First-principles data

At the HSE12s level, ZnN6 [P21/c] (+1.5% biaxial strain in the (100) plane, other dimensions held) shows a theoretical E_g of 5.1 eV.
According to DFT-LDA, Bi2SSeTe [P21/m] has a theoretical E_g of 0.2 eV.
At the mTASK level, CaPbN2 [I-42d] shows a theoretical E_g of 1.5 eV.
According to HSE06 hybrid DFT, In6GaAs3Sb4 [Cm] (at 4 GPa) has a theoretical E_g of 0.5 eV.
According to HSE06 hybrid DFT, Cu3PS4 [Pmn21] (-1.6% biaxial strain in the (001) plane) has a theoretical E_g of 2.3 eV.
According to r2SCAN-L, Al3 As3 Bi1 Ga1 [R3m, no. 160] has a theoretical E_g of 0.5 eV.
At the PBEsol+DMFT level, Fe3 Ge2 Pb1 [P-6m2, no. 187] shows a theoretical E_g of 0.0 eV.
At the HSE06 hybrid DFT level, Ag1 Cl5 F1 Sn1 Tl1 [P1, no. 1] shows a theoretical E_g of 3.7 eV.
At the DFT-LDA level, MnRhCoSi [F-43m] shows a theoretical E_g of 0.0 eV.
At the HSE06 hybrid DFT level, CaSnF6 [P312] (at 4 GPa) shows a theoretical E_g of 8.1 eV.
According to HSE06 hybrid DFT, Fe2 Mn1 N1 Zn1 [P4/mmm, no. 123] (biaxial ε_∥ = +1%, (110) plane) has a theoretical E_g of 0.0 eV.
At the r2SCAN0 level, ordered PbS0.25Te0.75 [C2/m, no. 12] (+1.5% uniaxial strain parallel to [010]) shows a theoretical E_g of 1.8 eV.
According to WC, CsGeSbBr6 [P312] has a theoretical E_g of 2.6 eV.
At the HISS level, Al2 La1 Sc1 [Fm-3m, no. 225] shows a theoretical E_g of 0.0 eV.
At the PBEsol+DMFT level, Ca2 Hf1 Nb1 Sb4 [P2/m, no. 10] shows a theoretical E_g of 0.0 eV.
At the HSE06 hybrid DFT level, WVRh6 [P-6m2] shows a theoretical E_g of 0.0 eV.
At the DFT (PBEsol) level, Pb3 S3 Te1 Zn1 [Pm, no. 6] shows a theoretical E_g of 1.0 eV.
According to HSE06 hybrid DFT, In7P2As2Sb3 [R3m] (-1.2% uniaxial strain along [0001]) has a theoretical E_g of 0.0 eV.
At the HSE06 hybrid DFT level, NiAu2Sn2 [P-6m2] shows a theoretical E_g of 0.0 eV.
According to r2SCANh, Cd1 Cu2 S2 Se2 Sn1 [C2, no. 5] has a theoretical E_g of 0.7 eV.
According to HSE06 hybrid DFT, CsLuScF7 [Amm2] has a theoretical E_g of 8.3 eV.
According to r2SCAN meta-GGA, At1 Ba2 O6 Rb1 [R-3, no. 148] has a theoretical E_g of 1.9 eV.
At the r2SCAN meta-GGA level, H2 K1 Pt1 Rb1 [R3m, no. 160] shows a theoretical E_g of 2.5 eV.
At the DFT-LDA level, cubic perovskite strontium titanate (+2.25% shear deformation between [110] and [001]) shows a theoretical E_g of 1.7 eV. As measured, unstrained SrTiO3 (perovskite, Pm-3m) has a band gap of 3.25 eV (ellipsometry).